Crystal, Space group, Method, Result, experiment
ErHPo, "P6̄m2, #187", r²SCAN shifted to the HSE06 gap, long-wavelength refractive index 3.20; optical permittivity ε_opt 10.2; index of refraction n for 589 nm light 3.70; double refraction at long wavelengths 0.216; birefringence at 589 nm 0.235; photon energy hν at the 1 per micron onset of direct absorption 2.23 eV, -
potassium hydrogen carbonate, "P2₁/c, #14", r²SCAN+rVV10 shifted to the HSE06 gap, long-wavelength refractive index 1.52; optical permittivity ε_opt 2.32; index of refraction n for 589 nm light 1.53; double refraction at long wavelengths 0.206; birefringence at 589 nm 0.214; constringence 75, "refractive index = 1.482 (monoclinic, at 589 nm)"
Rb₂NdPuTe₄, "P2/m, #10", r²SCAN+rVV10 shifted to the HSE06 gap, long-wavelength refractive index 2.40; optical permittivity ε_opt 5.77; index of refraction n for 589 nm light 2.69; double refraction at long wavelengths 0.194; birefringence at 589 nm 0.370; photon energy hν at the 1 per micron onset of direct absorption 2.14 eV, -
Sr₂Si₂Se₅, "P2₁/c, #14", r²SCAN+rVV10 shifted to the HSE06 gap, long-wavelength refractive index 2.48; optical permittivity ε_opt 6.13; index of refraction n for 589 nm light 2.64; double refraction at long wavelengths 0.085; birefringence at 589 nm 0.088; constringence 12, -
Rb₄H₂BrCl, "P2/m, #10", r²SCAN+rVV10 shifted to the HSE06 gap, long-wavelength refractive index 1.59; optical permittivity ε_opt 2.53; index of refraction n for 589 nm light 1.62; double refraction at long wavelengths 0.006; birefringence at 589 nm 0.006; constringence 27, -
TbPaGe₂O₈, "I4̄m2, #119", r²SCAN shifted to the HSE06 gap, long-wavelength refractive index 1.93; optical permittivity ε_opt 3.71; index of refraction n for 589 nm light 1.96; double refraction at long wavelengths 0.081; birefringence at 589 nm 0.087; constringence 34, -
NiInF₆, "P1̄, #2", r²SCAN+U shifted to the HSE06 gap, long-wavelength refractive index 1.64; optical permittivity ε_opt 2.70; index of refraction n for 589 nm light 1.69; double refraction at long wavelengths 0.155; birefringence at 589 nm 0.183; constringence 16, -
Pb₂VBr₆, "R3̄, #148", r²SCAN+U+rVV10 shifted to the HSE06 gap, long-wavelength refractive index 2.15; optical permittivity ε_opt 4.62; index of refraction n for 589 nm light 2.24; double refraction at long wavelengths 0.042; birefringence at 589 nm 0.052; photon energy hν at the 1 per micron onset of direct absorption 3.14 eV, -
Cd(HSO₄)₂, "P2₁/c, #14", r²SCAN+rVV10 shifted to the HSE06 gap, long-wavelength refractive index 1.62; optical permittivity ε_opt 2.64; index of refraction n for 589 nm light 1.64; double refraction at long wavelengths 0.022; birefringence at 589 nm 0.023; constringence 79, -
Na₂Cr(AsO₄)(CO₃), "P2₁/m, #11", r²SCAN+U shifted to the HSE06 gap, long-wavelength refractive index 1.65; optical permittivity ε_opt 2.73; index of refraction n for 589 nm light 1.67; double refraction at long wavelengths 0.105; birefringence at 589 nm 0.112; constringence 43, -
Li₄ScOsO₆, "C2, #5", r²SCAN shifted to the HSE06 gap, long-wavelength refractive index 2.07; optical permittivity ε_opt 4.28; index of refraction n for 589 nm light 2.15; double refraction at long wavelengths 0.079; birefringence at 589 nm 0.090; constringence 14, -
RaZrO₃, "Pm3̄m, #221", r²SCAN shifted to the HSE06 gap, long-wavelength refractive index 2.06; optical permittivity ε_opt 4.23; index of refraction n for 589 nm light 2.10; constringence 37; photon energy hν at the 1 per micron onset of direct absorption 4.87 eV; calculated optical absorption onset relative to Eg 0.18 eV, -
RbTl₂SmBr₆, "R3, #146", r²SCAN+rVV10 shifted to the HSE06 gap, long-wavelength refractive index 1.88; optical permittivity ε_opt 3.53; index of refraction n for 589 nm light 1.94; double refraction at long wavelengths 0.035; birefringence at 589 nm 0.041; constringence 22, -
CsK₄I₅, "Immm, #71", r²SCAN shifted to the HSE06 gap + SOC, long-wavelength refractive index 1.72; optical permittivity ε_opt 2.95; index of refraction n for 589 nm light 1.76; double refraction at long wavelengths 0.003; birefringence at 589 nm 0.004; constringence 26, -
MgInCrO₄, "P4₁22, #91", r²SCAN+U shifted to the HSE06 gap, long-wavelength refractive index 1.96; optical permittivity ε_opt 3.85; index of refraction n for 589 nm light 2.01; double refraction at long wavelengths 0.006; birefringence at 589 nm 0.006; constringence 29, -
CaCoTe2O8, Cmmm, r²SCAN+U shifted to the HSE06 gap, long-wavelength refractive index 2.00; optical permittivity ε_opt 4.01; index of refraction n for 589 nm light 2.08; double refraction at long wavelengths 0.170; birefringence at 589 nm 0.202; photon energy hν at the 1 per micron onset of direct absorption 2.64 eV, -
Ca4Bi2O, P21/m, r²SCAN+rVV10 shifted to the HSE06 gap, long-wavelength refractive index 3.17; optical permittivity ε_opt 10.1; index of refraction n for 589 nm light 3.85; double refraction at long wavelengths 0.220; birefringence at 589 nm 0.366; photon energy hν at the 1 per micron onset of direct absorption 0.82 eV, -
BaGa₂SiS₆, "P1, #1", r²SCAN shifted to the HSE06 gap, long-wavelength refractive index 2.27; optical permittivity ε_opt 5.17; index of refraction n for 589 nm light 2.36; double refraction at long wavelengths 0.042; birefringence at 589 nm 0.050; constringence 20, -
C₂₀H₁₅BrO₃S, "P2₁, #4", r²SCAN+rVV10 shifted to the HSE06 gap, long-wavelength refractive index 1.83; optical permittivity ε_opt 3.35; index of refraction n for 589 nm light 1.89; double refraction at long wavelengths 0.286; birefringence at 589 nm 0.339; constringence 18, -
Co2IO6, P2/m, r²SCAN+U shifted to the HSE06 gap, long-wavelength refractive index 2.31; optical permittivity ε_opt 5.35; index of refraction n for 589 nm light 2.50; double refraction at long wavelengths 0.240; birefringence at 589 nm 0.919; photon energy hν at the 1 per micron onset of direct absorption 1.81 eV, -
bismuth(III) selenide, "P2₁/m, #11", r²SCAN+rVV10 shifted to the HSE06 gap, long-wavelength refractive index 3.81; optical permittivity ε_opt 14.5; index of refraction n for 589 nm light 5.15; double refraction at long wavelengths 0.243; birefringence at 589 nm 1.047; photon energy hν at the 1 per micron onset of direct absorption 1.52 eV, "Bi2Se3 (R-3m): electronic permittivity = 29 (single crystal, in the basal plane, infrared optics)"
LaOS, "Cmce, #64", r²SCAN shifted to the HSE06 gap, long-wavelength refractive index 2.27; optical permittivity ε_opt 5.15; index of refraction n for 589 nm light 2.35; double refraction at long wavelengths 0.200; birefringence at 589 nm 0.237; photon energy hν at the 1 per micron onset of direct absorption 3.20 eV, -
NaLiSb₂S₄, "C2, #5", r²SCAN shifted to the HSE06 gap, long-wavelength refractive index 2.84; optical permittivity ε_opt 8.06; index of refraction n for 589 nm light 3.32; double refraction at long wavelengths 0.394; birefringence at 589 nm 0.462; photon energy hν at the 1 per micron onset of direct absorption 1.63 eV, -
C₁₆H₁₆CuN₂O₅, "P1̄, #2", r²SCAN+rVV10 shifted to the HSE06 gap, long-wavelength refractive index 1.72; optical permittivity ε_opt 2.97; index of refraction n for 589 nm light 1.76; double refraction at long wavelengths 0.227; birefringence at 589 nm 0.252; constringence 28, -
ZrBr₂Cl₂, "P2/c, #13", r²SCAN+rVV10 shifted to the HSE06 gap, long-wavelength refractive index 1.98; optical permittivity ε_opt 3.93; index of refraction n for 589 nm light 2.05; double refraction at long wavelengths 0.061; birefringence at 589 nm 0.073; constringence 19, -
CsHf₂(PO₄)₃, "R3̄c, #167", r²SCAN shifted to the HSE06 gap, long-wavelength refractive index 1.67; optical permittivity ε_opt 2.79; index of refraction n for 589 nm light 1.69; double refraction at long wavelengths 0.026; birefringence at 589 nm 0.027; constringence 60, -
C₁₇H₁₇NO₄Zn, "C2, #5", r²SCAN+rVV10 shifted to the HSE06 gap, long-wavelength refractive index 1.68; optical permittivity ε_opt 2.81; index of refraction n for 589 nm light 1.71; double refraction at long wavelengths 0.188; birefringence at 589 nm 0.206; constringence 34, -
indium(III) fluoride, "Cmcm, #63", r²SCAN shifted to the HSE06 gap, long-wavelength refractive index 1.40; optical permittivity ε_opt 1.95; index of refraction n for 589 nm light 1.40; double refraction at long wavelengths 0.000; birefringence at 589 nm 0.001; constringence 72, "InF3 (R-3c): refractive index = 1.453 (at 589 nm, only one index listed)"
Na₂RuH₂F₈, "C2/m, #12", r²SCAN shifted to the HSE06 gap, long-wavelength refractive index 1.51; optical permittivity ε_opt 2.28; index of refraction n for 589 nm light 1.53; double refraction at long wavelengths 0.010; birefringence at 589 nm 0.012; photon energy hν at the 1 per micron onset of direct absorption 2.60 eV, -
SrCaMg2Cl8, P2/m, r²SCAN+rVV10 shifted to the HSE06 gap, long-wavelength refractive index 1.69; optical permittivity ε_opt 2.86; index of refraction n for 589 nm light 1.71; double refraction at long wavelengths 0.020; birefringence at 589 nm 0.021; constringence 48, -
C₁₈H₁₀Cl₂N₂O₄, "P2₁/c, #14", r²SCAN+rVV10 shifted to the HSE06 gap, long-wavelength refractive index 2.06; optical permittivity ε_opt 4.23; index of refraction n for 589 nm light 2.27; double refraction at long wavelengths 0.492; birefringence at 589 nm 0.634; photon energy hν at the 1 per micron onset of direct absorption 1.97 eV, -
RbCm(SO₄)₂, "P2/c, #13", r²SCAN shifted to the HSE06 gap, long-wavelength refractive index 1.60; optical permittivity ε_opt 2.56; index of refraction n for 589 nm light 1.61; double refraction at long wavelengths 0.035; birefringence at 589 nm 0.036; constringence 86, -